Calculated properties

| Formula | Symmetry | Functional | Remark | Result | expt. |
|---|---|---|---|---|---|
| N3PTh3 | R-3 | r2SCAN meta-GGA | - | elastic constant (C15) -7.0 GPa | - |
| InPtTe | Pca21 | r2SCAN meta-GGA | - | volume 23.6 Å³ per atom | - |
| KNpH2Br8 | P-1 | r2SCAN+rVV10 | - | mean electron mass 4.70 electron masses | - |
| Cl3Ge2I | C2/m | r2SCAN+rVV10 | - | mean Bader basin volume (Ge) 19.6 Å³; mean Bader basin volume (I) 44.2 Å³; mean Bader basin volume (Cl) 30.4 Å³ | - |
| MnNbZr | Imma | r2SCAN meta-GGA | - | net moment 0.00 μB per atom | - |
| FeGa3La4O12 | P-1 | r2SCAN+U | - | energy of formation -3.00 eV per atom | - |
| gallia | Pbcn | r2SCAN meta-GGA | - | mean electron mass 0.24 electron masses | Ga2O3 (β, C2/m): electron mass = 0.28 m_e (single crystal, approximate) |
| DyPr2Te6Tl3 | C2/m | r2SCAN+rVV10 shifted to the HSE06 gap | 4f levels left out | calculated onset above band gap 1.22 eV; onset of direct absorption at 10 per μm 2.71 eV; direct absorption at 589 nm 0.20 per μm; efficiency of an ideal solar cell 0.5 μm thick by direct absorption 6.7 % | - |
| BrCl6Cs2Cu | I4/mmm | r2SCAN+rVV10 | - | bulk modulus 19 GPa | - |
| La3Pd2Zn4 | C2/m | r2SCAN meta-GGA | - | states at the Fermi level 0.68 per eV per atom | - |
| KP2S6Sb | P21 | r2SCAN meta-GGA | - | r2SCAN gap without the coupling 2.55 eV | band gap = 2.9 eV (powder, 295 K, UV-vis diffuse reflectance) |
| SrUCl6 | R-3 | r2SCAN+U | - | electron mass (in the ab plane) 39 m_e; electron mass (along c) 44 m_e | - |
| BaIrMnO6 | P312 | r2SCAN+U | - | sizes of spin moments (with spin-orbit coupling, Mn) 2.58 μB; sizes of spin moments (with spin-orbit coupling, Ir) 1.02 μB; sizes of spin moments (with spin-orbit coupling, O) 0.19 μB | - |
| CdZnTe2 | Cm | r2SCAN+rVV10 | - | electron mass (at 12° from the normal to the bc plane) 0.10 m_e; electron mass (along b) 0.12 m_e; electron mass (at 12° from c) 0.13 m_e | - |
| CsGeKS3 | C2/m | r2SCAN+rVV10 | - | field gradient Vzz (Cs) 4.72 ×10²¹ V/m²; field gradient's asymmetry (Cs) 0.25; quadrupole coupling size (Cs) 0.392 MHz; highest NQR line (Cs) 0.083 MHz; field gradient Vzz (K) -0.93 ×10²¹ V/m²; field gradient's asymmetry (K) 0.39 | - |
| CrO24P6Ti3 | R3 | r2SCAN meta-GGA | - | elastic constant (C11) 130 GPa; elastic constant (C12) 7.7 GPa; elastic constant (C13) 40.1 GPa; elastic constant (C33) 69.0 GPa; elastic constant (C44) 40.5 GPa; elastic constant (C14) -7.2 GPa | - |
| K2AgNbS4 | Fddd | r2SCAN+rVV10 | - | distance to the next valence band 0.41 eV | - |
| LaCu3Ga2 | P63/mmc | r2SCAN meta-GGA | - | states at the Fermi level 0.43 per eV per atom | - |
| La4Ru2Cu | Cm | r2SCAN meta-GGA | - | plasma frequency 2.19 eV; rms Fermi velocity 2.73 ×10⁵ m/s; resistivity times mean free path 29.9 ×10⁻¹⁶ Ω m²; lowest plasma frequency 2.14 eV; highest plasma frequency 2.21 eV; resistivity times mean free path along best axis 28.4 ×10⁻¹⁶ Ω m² | - |
| AlBaGa | P4/nmm | r2SCAN meta-GGA | - | elastic constant (C11) 74.5 GPa; elastic constant (C12) 10.6 GPa; elastic constant (C13) 16.1 GPa; elastic constant (C33) 28.3 GPa; elastic constant (C44) 20.2 GPa; elastic constant (C66) 40.8 GPa | - |
| Ag2Cl7K3 | I4/mmm | r2SCAN+rVV10 | - | wavelength (dip in reflectance) 390 nm; reflectance (dip in reflectance) 1 % | - |
| Nb5Si3B | P63/mcm | r2SCAN meta-GGA | - | absorption of a small sphere in water (400 to 700 nm) 13 μm²/μm³; absorption of a small sphere in water (700 to 1350 nm) 4.8 μm²/μm³ | - |
| CaCo4Sn12 | Im-3 | r2SCAN meta-GGA | - | states at Fermi level with spin-orbit coupling 0.54 per eV per atom | - |
| indium sulphide | P61 | r2SCAN+rVV10 | - | electron density of states mass 0.23 m_e; effective density of conduction states at 300 K 2.8e+18 per cm³; distance to the next conduction band 0.56 eV; hole mass 3.3 m_e; hole density of states mass 3.6 m_e; effective density of valence states at 300 K 1.7e+20 per cm³ | - |
| AuCu2Ti | F-43m | r2SCAN meta-GGA | - | states at the Fermi level per eV per atom of its element (Ti 3d) 2.12; states at the Fermi level per eV per atom of its element (Cu 3d) 0.17; states at the Fermi level per eV per atom of its element (Au 5d) 0.14 | - |
| CrMgO7P2 | P-1 | r2SCAN+U | - | electron mass (along b) 1.1 m_e; electron mass (at 18° from [101]) 36 m_e | - |
| CuF7Ru | Imma | r2SCAN+U | - | largest spin moment within a sphere 1.57 μB; mean spin splitting in the top 1 eV of filled states 0.053 eV; mean spin splitting in the bottom 1 eV of empty states 0.016 eV; best other order less best altermagnet 0.4 meV per magnetic atom | - |
| NTi4 | Cmmm | r2SCAN meta-GGA | elastically unstable | density 4.68 g/cm³ | - |
| Ga3Ge2RuSc3 | P-62m | r2SCAN meta-GGA | metallic, and in good metals electrons carry most of the heat | electronic thermal conductivity by Wiedemann Franz at 300 K 14 W/(m K); bulk over shear modulus 1.59; longitudinal sound speed 5.64 km/s; transverse sound speed 3.30 km/s; mean sound speed 3.66 km/s; Debye temperature 421 K; minimum lattice thermal conductivity 1.0 W/(m K) | - |
| AsP3Pd4Sr2 | P-4m2 | r2SCAN meta-GGA | - | width of hyperbolic range 0.00 eV; mean interband ε2 from 800 to 2500 nm 37 | - |
| AgPdAsO6 | P-31c | r2SCAN meta-GGA | - | bulk modulus 142 GPa | - |
| YFe2Ge2 | I4/mmm | r2SCAN meta-GGA | - | electrons per atom (filled shells, Ge 4p) 3.2; band centre from the Fermi level (filled shells, Ge 4p) -3.42 eV | - |